{"compound": "Ge2HfSe2Te2", "space_group": "C2/m, No. 12", "method": "DFT (LDA)", "density of states within about 0.2 eV of the Fermi energy [states/eV per atom]": 0.140}
{"compound": "C10H14O4Pt", "space_group": "P-1", "system": "+1% biaxial strain in the (001) plane", "method": "HLE17", "calculated minimum vertical band gap [eV]": 2.814}
{"compound": "SO2", "space_group": "Aea2, No. 41", "system": "+1% uniaxial strain along [010]", "method": "HSE06+D3", "cell volume per atom [Å^3/atom]": 19.1, "measured": "unstrained SO2 (Aea2): volume = 18.45 Å³/atom (143 K, diffraction)"}
{"compound": "WTiTe4", "space_group": "Cmm2, No. 35", "method": "hybrid DFT (HSE06)", "remark": "doubtful: it includes the strain energy of another functional's geometry", "E_f [eV per atom]": -0.36}